First-principles data

Crystal & Space group & Case & Theory & Remark & net magnetization [μB/atom] & observed \\
\hline
MgVN2 & R-3m & (11-20) surface, 8.7 Å film & r2SCAN+D3(BJ)-ATM & - & 0.25 & - \\
NiAg$_{2}$Sr$_{2}$O$_{2}$Se$_{2}$ & I4/mmm, No. 139 & (100) face, 5.9 Å film & HISS & - & 0.22 & - \\
UKCsBr$_{6}$ & F$\bar{4}$3m, No. 216 & - & HSE06 hybrid DFT & - & 0.22 & - \\
AmCl3 & P63/m & (0001) surface, 4.1 Å film & HSE03 & - & 1.50 & - \\
Pd$_{8}$Cr & I4/mmm, No. 139 & - & DFT (PBEsol) & not the ground state & 0.24 & - \\
IrY$_{3}$O$_{7}$ & C222$_{1}$, No. 20 & - & HSE06 hybrid DFT & not the ground state & 0.18 & - \\
Pu$_{2}$SbP & P4/mmm, No. 123 & - & PBEsol+SOC & - & 2.30 & - \\
Co2Pt2Cu & Imm2 & (110) surface, 8.5 Å film & HISS & doubtful: the run may have ended in a false, metastable or unconverged electronic or spin state & 0.96 & - \\
SnPd$_{2}$Ti$_{2}$ & R$\bar{3}$m, No. 166 & (0001) face, 14.2 Å film & DFT (PBEsol) & - & 0.09 & - \\
CoMo$_{3}$ & Pm$\bar{3}$n, No. 223 & - & DFT (PBEsol) & - & 0.28 & - \\
RhPtNiGa & F-43m & (110) surface, 8.4 Å film & DFT-LDA & - & 0.22 & - \\
Co12NiPd3 & P-6m2 & - & optPBE-vdW & - & 1.30 & - \\
Ni$_{4}$Pd & C2/m, No. 12 & (100) face, 3.6 Å film & r2SCAN meta-GGA & - & 0.79 & - \\
D019 InNi$_{3}$ & - & - & HSE06 hybrid DFT & - & 0.40 & - \\
AlMn$_{3}$V$_{2}$ & P4/mmm, No. 123 & (101) face, 8.2 Å film & r2SCAN+rVV10 & doubtful & 1.40 & - \\
AgV$_{4}$Te$_{8}$ & F$\bar{4}$3m, No. 216 & - & DFT (PBEsol) & - & 0.49 & - \\
Ir2Co4Pt & Imm2 & - & r2SCAN meta-GGA & - & 1.33 & - \\
FeCoNi & P4/mmm & - & r2SCAN meta-GGA & - & 1.77 & Fe0.333Co0.333Ni0.333 (alloy, Fm-3m): saturation moment per atom 1.702 μB (5 K, SQUID magnetometry) \\
PtPdFe$_{6}$ & P4/mmm, No. 123 & - & HSE06 hybrid DFT & - & 2.40 & - \\
VHfO$_{4}$ & P2/c, No. 13 & (010) face, 15.3 Å film & r2SCAN+D3(BJ)-ATM & - & 0.17 & - \\
MnSiGe & Fmm2 & - & HSE06 hybrid DFT & - & 0.60 & - \\
CoRh$_{4}$ & R$\bar{3}$m, No. 166 & (11$\bar{2}$0) face, 5.3 Å film & r2SCAN meta-GGA & - & 1.33 & - \\
MoW$_{2}$ & - & (101)-oriented film, about 12 Å thick ({310} on the underlying cubic axes), with Cr for the outermost W & optB86b-vdW & - & 0.26 & - \\
Fe$_{4}$HfGe$_{2}$ & P4$_{2}$/mnm, No. 136 & (100) face, 6.9 Å film & HSE12s & doubtful: the cells may be in different spin or electronic states, so their differences needn't come from the stated change & 1.72 & - \\